Calculated properties

Compound  Symmetry  experiment  Theory  Remark  Result
Li4CuFeO4  P2/m  -  MACE-MPA-0 (machine-learned potential)  -  bulk modulus B<sub>0</sub> 76 GPa
GeBiSb3Se7  P3m1  -  PBE  doubtful: it includes the strain energy of another functional's geometry  ΔH<sub>f</sub> -0.3 eV atom⁻¹
NaTl-type GaLi  -  formation enthalpy = -69 kJ/mol (by direct reaction calorimetry)  PBE  -  ΔH<sub>f</sub> -0.3 eV atom⁻¹
Ge3Sn  P63mc  -  GFN1-xTB (tight binding)  -  atomic volume 26 A^3/atom